Computed values

PET-OMAD-S (machine-learned potential) gives TiTaAlC [P-6m2] an E_f of -0.71 eV atom⁻¹.
GGA-PBE gives TaV2CN2 [P3m1] (same cell size and shape as TaNb2CN2) an average nearest-neighbour interatomic distance of 2.208 Å and a mean bond length between the V site and its 6 nearest neighbours of 2.214 Å.
GGA-PBE predicts that ScGaN2 [P3m1] has a V/N of 13.2 Å³/atom.
GGA-PBEsol predicts that Mn2Ag4GaSi [R-3m] has a N(E) within ~0.2 eV of E_F of 0.333 states/eV per atom, a spin polarization ratio near the Fermi energy of -13.86 % and a maximum atom-resolved spin moment of 3.761 Bohr magnetons.
GGA-PBE predicts that Ag11CuSn4 [Amm2] ((001)-plane biaxial strain: +2.4%) has a N(E) within ~0.4 eV of E_F of 0.280 states/eV per atom, an E_strained − E_unstrained of 4.621 meV per atom and a direction-averaged in-plane stress σ_ip (positive for tension) of 1.705 GPa.
PBE+D3(BJ) gives trigonal Se [P3221] (at 4 GPa) a V/N of 21.8 Å³/atom. As measured, Se (P3221) at ambient pressure has a volume of 27.10 Å³/atom (diffraction).
optB88-vdW gives rhombohedral KNbO3 (-2.4% uniaxial strain parallel to [11-20]) an E_strained − E_unstrained of 4.040 meV per atom and a uniaxial stress (tension positive) of -4.131 GPa.
GGA-PBEsol gives NbCoCu [Imma] ((001) biaxial strain, ε_∥ = +1.6%, ε_⊥ = 0) a magnetic moment of 0.14 μB/atom.